First-principles data

gas-phase dissociation Mo(NtBu)2Me2⁻ → Mo(NtBu)2Me⁻ + CH3 by ωB97M-V//ωB97X-D3(BJ) (remark: not checked against measurements; a ground state's spin is unsure) → dissociation energy (T = 0 K) 2.64 eV
L12 Ga<sub>3</sub>Sc by GGA-PBEsol → lattice parameter along the a axis 4.048 Å [expt.: a = 4.095 Å (diffraction)]